Simulation summary

Formula, Space group, Case, lab value, Functional, Remark, Result
Sn5Si3, "P-43m, no. 215", -, -, GGA-PBEsol, -, Voigt–Reuss–Hill shear modulus 31.48 GPa; VRH-averaged elastic modulus E 79.26 GPa; c11 85.51 GPa; c12 39.40 GPa; c44 38.78 GPa; Poisson's ratio νH in the Hill approximation 0.259
CaPdBr6, R-3, -, -, RPBE, -, Voigt–Reuss–Hill shear modulus 8.02 GPa; VRH-averaged elastic modulus E 21.30 GPa; c11 28.57 GPa; c12 10.95 GPa; c13 19.38 GPa
1T-SnSe2, P-3m1, -, -, LDA, -, Voigt–Reuss–Hill shear modulus 21.66 GPa; VRH-averaged elastic modulus E 55.92 GPa; c11 109.0 GPa; c12 33.73 GPa; c13 30.00 GPa
GaAlAsBi, Pmm2, -, -, GGA-PBE, doubtful, Voigt–Reuss–Hill shear modulus 26.16 GPa; VRH-averaged elastic modulus E 66.37 GPa; Poisson's ratio νH in the Hill approximation 0.269; polycrystalline longitudinal sound velocity 3.843 km s⁻¹; polycrystalline shear wave velocity 2.162 km s⁻¹; θD from the mean sound velocity 235.2 K
3R graphite (carbon), -, started as R-3m (form 1), "C (diamond, Fd-3m): shear modulus 535 GPa, Young's modulus 1000 GPa (298 K)", GFN1-xTB (tight binding), -, Voigt–Reuss–Hill shear modulus 110.5 GPa; VRH-averaged elastic modulus E 275.4 GPa; c11 1169 GPa; c12 336.8 GPa; c13 2.05 GPa; c33 24.31 GPa
Hg4SeTe3, "P-4m2, no. 115", -, -, GGA-PBE, -, Voigt–Reuss–Hill shear modulus 12.21 GPa; VRH-averaged elastic modulus E 32.87 GPa; c11 56.60 GPa; c12 20.14 GPa; c13 30.81 GPa; c33 43.91 GPa
NiAuCu2Sn4, "P3m1, no. 156", -, -, SevenNet-l3i5 (machine-learned potential), -, Voigt–Reuss–Hill shear modulus 19.80 GPa; VRH-averaged elastic modulus E 55.00 GPa; c11 102.6 GPa; c12 76.71 GPa; c13 65.26 GPa; c33 122.7 GPa
Al4HfTiC5, R3m, -, -, MACE-MPA-0 (machine-learned potential), -, Voigt–Reuss–Hill shear modulus 110.8 GPa; VRH-averaged elastic modulus E 281.6 GPa; c11 397.2 GPa; c12 172.5 GPa; c13 105.7 GPa; c33 307.9 GPa
osmium diselenide, "Pnnm, no. 58", on the lattice of FeSe2, -, GGA-PBEsol, -, Voigt–Reuss–Hill shear modulus 105.9 GPa; VRH-averaged elastic modulus E 285.2 GPa
CdZnSe2, "R3m, no. 160", -, -, PBE+D4, -, Voigt–Reuss–Hill shear modulus 19.13 GPa; VRH-averaged elastic modulus E 51.40 GPa; ΔE relative to P-4m2 10.88 meV atom⁻¹
Ta3Co2NiSi3, "P3m1, no. 156", -, -, PET-OMat-S (machine-learned potential), -, Voigt–Reuss–Hill shear modulus 63.31 GPa; VRH-averaged elastic modulus E 169.5 GPa; c11 265.3 GPa; c12 109.3 GPa; c13 139.1 GPa; c33 270.7 GPa
NaCuS, "P4/nmm, no. 129", on the lattice of NaCuSe, -, LDA, -, Voigt–Reuss–Hill shear modulus 18.26 GPa; VRH-averaged elastic modulus E 44.13 GPa; c11 74.11 GPa; c12 7.08 GPa; c13 13.99 GPa; c33 27.75 GPa
RbMnH3, "Pm-3m, no. 221", -, -, SevenNet-0 (machine-learned potential), -, Voigt–Reuss–Hill shear modulus 28.29 GPa; VRH-averaged elastic modulus E 67.78 GPa; Poisson's ratio νH in the Hill approximation 0.198; polycrystalline longitudinal sound velocity 4.474 km s⁻¹; polycrystalline shear wave velocity 2.745 km s⁻¹; θD from the mean sound velocity 386.8 K
W4Ti, "R-3m, no. 166", -, -, EAM (force field), -, Voigt–Reuss–Hill shear modulus 126.6 GPa; VRH-averaged elastic modulus E 322.9 GPa; c11 422.0 GPa; c12 159.8 GPa; c13 143.6 GPa; c33 417.2 GPa
alpha-elemental tin, "Fd-3m, no. 227", -, "C11 70 GPa (inelastic neutron scattering data), C12 29 GPa (diamond), C44 36.2 GPa (inelastic neutron scattering); Sn (I41/amd): shear modulus 18 GPa; Sn (beta (white tin), I41/amd): Poisson's ratio 0.33; Sn (β, I41/amd): Young's modulus 49.9 GPa (293 K)", GFN1-xTB (tight binding), -, Voigt–Reuss–Hill shear modulus 17.07 GPa; VRH-averaged elastic modulus E 46.69 GPa; c11 74.48 GPa; c12 50.83 GPa; c44 21.84 GPa; Poisson's ratio νH in the Hill approximation 0.367
common salt, -, -, "shear modulus 14.5 GPa (rocksalt), Young's modulus 40 GPa (rock salt), C11 46.8 GPa (adiabatic), C12 12.6 GPa (NaCl structure, 298 K, adiabatic), C44 12.84 GPa (halite, single crystal, 298 K)", GGA-PBEsol, -, Voigt–Reuss–Hill shear modulus 15.26 GPa; VRH-averaged elastic modulus E 38.28 GPa; c11 55.25 GPa; c12 11.38 GPa; c44 11.92 GPa
diantimony tritelluride, "R-3m, no. 166", -, "shear modulus 18 GPa (polycrystal, 300 K, resonant ultrasound), Young's modulus 45 GPa (polycrystal, 300 K, resonant ultrasound)", rev-vdW-DF2, -, Voigt–Reuss–Hill shear modulus 21.34 GPa; VRH-averaged elastic modulus E 52.98 GPa; c11 72.35 GPa; c12 18.07 GPa; c13 23.64 GPa; c33 40.83 GPa
MnFe2Ni3, "P4/mmm, no. 123", -, -, PET-OMat-S (machine-learned potential), -, Voigt–Reuss–Hill shear modulus 77.12 GPa; VRH-averaged elastic modulus E 198.1 GPa; c11 274.1 GPa; c12 19.15 GPa; c13 145.6 GPa; c33 272.8 GPa
hexagonal cadmium(II) telluride, "P6_3mc, no. 186", -, "CdTe (F-43m): shear modulus 13.9 GPa (polycrystal); CdTe (zincblende, F-43m): Young's modulus 37 GPa", r²SCAN+D3(BJ), -, Voigt–Reuss–Hill shear modulus 13.39 GPa; VRH-averaged elastic modulus E 36.33 GPa; c11 60.88 GPa; c12 35.49 GPa; c13 28.72 GPa
Hg2Zn5S6Te, R3m, -, -, LDA, -, Voigt–Reuss–Hill shear modulus 21.68 GPa; VRH-averaged elastic modulus E 59.18 GPa; c11 102.5 GPa; c12 55.43 GPa; c13 53.44 GPa; c33 131.9 GPa
Ta2NbSi6, "C222, no. 21", -, -, PET-OMat-S (machine-learned potential), -, Voigt–Reuss–Hill shear modulus 129.0 GPa; VRH-averaged elastic modulus E 311.9 GPa
ZnTiBr6, "R-3, no. 148", -, -, PET-MAD-S 1.6 (machine-learned potential), -, Voigt–Reuss–Hill shear modulus 15.10 GPa; VRH-averaged elastic modulus E 38.33 GPa; c11 43.91 GPa; c12 13.18 GPa; c13 18.20 GPa; c33 69.97 GPa
Ta3VW2N6, "Pmm2, no. 25", -, -, PET-OMAD-S (machine-learned potential), -, Voigt–Reuss–Hill shear modulus 196.1 GPa; VRH-averaged elastic modulus E 492.2 GPa; Poisson's ratio νH in the Hill approximation 0.255; polycrystalline longitudinal sound velocity 6.465 km s⁻¹; polycrystalline shear wave velocity 3.706 km s⁻¹; θD from the mean sound velocity 566.4 K
P2Se3, R-3m, -, -, PBE+D3, -, Voigt–Reuss–Hill shear modulus 24.94 GPa; VRH-averaged elastic modulus E 61.53 GPa; c11 127.0 GPa; c12 27.67 GPa; c13 17.80 GPa; c33 34.46 GPa
Cu2GaTlS4, "I-4, no. 82", -, -, MACE-MPA-0+D3(BJ) (machine-learned potential), -, Voigt–Reuss–Hill shear modulus 23.08 GPa; VRH-averaged elastic modulus E 62.60 GPa; c11 89.32 GPa; c12 62.25 GPa; c13 64.25 GPa; c33 92.02 GPa
Ga2AsSb, P3m1, -, -, SevenNet-l3i5 (machine-learned potential), -, Voigt–Reuss–Hill shear modulus 22.23 GPa; VRH-averaged elastic modulus E 57.14 GPa; c11 74.06 GPa; c12 29.33 GPa; c13 26.90 GPa; c33 85.05 GPa
tritin tetranitride, "I-43d, no. 220", -, "Sn3N4 (γ, spinel, Fd-3m): shear modulus 64 GPa (nanoindentation)", MACE-MPA-0 (machine-learned potential), -, Voigt–Reuss–Hill shear modulus 39.66 GPa; VRH-averaged elastic modulus E 106.4 GPa; c11 136.1 GPa; c12 98.94 GPa; c44 65.48 GPa
Mo6CuPt, Pm-3, -, -, MACE-MPA-0 (machine-learned potential), -, Voigt–Reuss–Hill shear modulus 81.65 GPa; VRH-averaged elastic modulus E 224.4 GPa; c11 466.4 GPa; c12 212.1 GPa; c44 60.23 GPa; Poisson's ratio νH in the Hill approximation 0.374
hexagonal-diamond germanium, "P6_3/mmc, no. 194", -, "Ge (Fd-3m): shear modulus 54.8 GPa, Young's modulus 133 GPa (single crystal, 298 K, whisker, along its axis), Poisson's ratio 0.28, microindentation hardness 800 kgf/mm², or 7.85 GPa (single crystal), longitudinal speed of sound 5.5 km/s (single crystal)", GFN1-xTB (tight binding), -, Voigt–Reuss–Hill shear modulus 30.99 GPa; VRH-averaged elastic modulus E 80.99 GPa; ΔE relative to Cmcm -60.61 meV atom⁻¹; Poisson's ratio νH in the Hill approximation 0.307; empirical Vickers hardness estimate 4.679 GPa; polycrystalline longitudinal sound velocity 4.737 km s⁻¹
CrN, I4/mmm, -, "CrN (Fm-3m): Young's modulus 400 GPa (298 K), Poisson's ratio 0.22 (film); CrN (NaCl type): ordered moment 2.4 μB (for Cr, low temperature, neutron diffraction)", GGA-PBEsol, -, Voigt–Reuss–Hill shear modulus 143.1 GPa; VRH-averaged elastic modulus E 365.2 GPa; maximum local spin moment 2.132 Bohr magnetons; Poisson's ratio νH in the Hill approximation 0.276; polycrystalline longitudinal sound velocity 8.438 km s⁻¹; polycrystalline shear wave velocity 4.695 km s⁻¹
Ga4P3Sb, "Amm2, no. 38", -, -, r²SCAN, -, Voigt–Reuss–Hill shear modulus 49.13 GPa; VRH-averaged elastic modulus E 121.2 GPa; Poisson's ratio νH in the Hill approximation 0.234; empirical Vickers hardness estimate 7.419 GPa; polycrystalline longitudinal sound velocity 5.542 km s⁻¹
NbMoPt4Si6, "Pm, no. 6", -, -, MACE-MPA-0 (machine-learned potential), -, Voigt–Reuss–Hill shear modulus 85.01 GPa; VRH-averaged elastic modulus E 221.1 GPa; Poisson's ratio νH in the Hill approximation 0.300; polycrystalline longitudinal sound velocity 5.329 km s⁻¹; polycrystalline shear wave velocity 2.848 km s⁻¹; θD from the mean sound velocity 383.8 K